Simulation summary

| crystal | symmetry | system | expt. | theory | remark | result |
|---|---|---|---|---|---|---|
| Cu3Au-type Pt3Ge | - | - | - | HSE06 | - | average volume per atom 15.1 Å^3/atom |
| orthorhombic CaYPt2Ga | No. 44 | - | - | HSE06 | - | electronic DOS in a window of about ±0.2 eV centered on the Fermi energy 0.526 states/eV per atom; polycrystalline shear modulus in the Voigt-Reuss-Hill approximation 36.87 GPa; Hill-averaged Young's modulus 98.30 GPa; Voigt-Reuss-Hill Poisson ratio ν_VRH 0.333; polycrystalline longitudinal elastic wave velocity vl 3.972 km/s; transverse sound velocity vt of the polycrystalline aggregate 1.988 km/s |
| monoclinic BaTiS4 | No. 15 | - | - | r2SCAN | doubtful | electron band mass 2.58 m_0 |
| Mn6O | P-31m | -1.5% uniaxial strain along [11-20] | - | r2SCAN | - | average lateral strain 0.492 % |
| rhombohedral GeBi2Te4 | No. 166 | R-3m order with 20% unlike pairs | GeBi2Te4 (alloy, R-3m): formation enthalpy -114 kJ/mol (quantitative DTA) | LDA | doubtful: it includes the strain energy of another functional's geometry | formation energy per atom -0.16 eV/atom |
| monoclinic CsHSe | No. 11 | - | CsHSe (Pm-3m): formation enthalpy -36.7 kcal/mol (298 K) | HSE06 | - | formation energy per atom -0.80 eV/atom |
| monoclinic Hf5Ti3Ta6 | No. 6 | - | - | r2SCAN | - | formation energy per atom 0.12 eV/atom |
| MgHfPd2 | Fm-3m | - | - | BLYP | - | theoretical band-gap energy 0.00 eV |
| Ag2CdSiS4 | I-42m | - | - | PBEsol | - | bulk modulus K 69 GPa |
| monoclinic BaTi2GaO6 | No. 8 | - | - | PBEsol | - | formation energy per atom -2.68 eV/atom |
| monoclinic C6H8Br2N2Ni | No. 13 | - | - | M06-2X | - | theoretical direct gap Eg,dir 7.231 eV |
| orthorhombic AgSn | No. 65 | - | - | LDA | - | theoretical band-gap energy 0.00 eV |
| orthorhombic Fe2Pd6Au | No. 69 | no spin | - | PBEsol | doubtful | energy difference E − E(FM start) 1029 meV per Fe atom |
| triclinic K2In2IBr5 | No. 1 | - | - | M05-2X | - | theoretical band-gap energy 3.63 eV |
| tetragonal Ca2NiGa3Al4 | No. 115 | - | - | PET-OMat-S (machine-learned potential) | - | formation energy per atom -0.34 eV/atom |
| Cd2Be4Se3Te3 | P3m1 | +2.4% biaxial strain in the (0001) plane | - | MS2 | - | theoretical direct gap Eg,dir 1.024 eV |